First-principles data

Crystal, Symmetry, Method, Average volume per atom [Å³ per atom], experiment
BN, F-43m, r²SCAN+D3, 5.8, volume 5.91 Å³/atom (diffraction)
cubic Laves phase HfCo₂, -, rev-vdW-DF2, 13.2, volume 13.68 Å³/atom (diffraction)
magnetite (Fe3O4), Fd-3m, revPBE, 10.8, volume 10.50 Å³/atom (diffraction)
full-Heusler Pd₂TiSn, -, r²SCAN+rVV10, 16.3, -
La2Zr2O7, Fd-3m, RPBE, 14.9, volume 14.26 Å³/atom (diffraction)
ottemannite tin sesquisulfide, -, HSEsol, 23.3, volume 23.28 Å³/atom (diffraction)
rock-salt LaN, Fm-3m, vdW-DF-cx, 18.2, volume 18.62 Å³/atom (diffraction)
GdFeO3-type YTiO₃, -, revPBE+D3, 11.4, "volume 11.55 Å³/atom (293 K, diffraction)"
smithsonite (zinc carbonate), R3̄c, rVV10, 9.7, volume 9.39 Å³/atom (diffraction)
cubic barium zirconate, -, PBEsol, 14.6, volume 14.73 Å³/atom (diffraction)
antifluorite lithium telluride, -, BLYP, 24.1, volume 22.93 Å³/atom (diffraction)
KFeO2, Pbca, PBEsol, 15.1, volume 15.55 Å³/atom (diffraction)